Calculations on Sc5Hf5Ge6 [Amm2] with r2SCAN yield a volume of 19 Å³/atom.

Calculations on Ag<sub>2</sub>Ti<sub>3</sub> [I4/mmm, No. 139] with r2SCAN yield a volume of 17 Å³/atom.

Calculations on Bi2O2Se [I4/mmm] with r2SCAN yield a volume of 19 Å³/atom. In the lab, it shows a volume of 18.49 Å³/atom (diffraction).

Calculations on BeHg<sub>3</sub>Se<sub>4</sub> [P-43m, No. 215] with r2SCAN+rVV10 yield a volume of 25 Å³/atom.

With r2SCAN+rVV10, we obtain for CuHgIS [Pna2<sub>1</sub>, No. 33] a volume of 26 Å³/atom. In experiments on it, the volume is 26.11 Å³/atom (diffraction).

With r2SCAN, we obtain for Mg<sub>5</sub>Ru [C2/m, No. 12] a volume of 19 Å³/atom.

Calculations on pyrochlore thulium stannate with r2SCAN yield a volume of 12 Å³/atom.

Calculations on Sm2O2Se [No. 164] with HSE06+D3 yield a volume of 18 Å³/atom. In experiments on it, the volume is 18.36 Å³/atom (diffraction).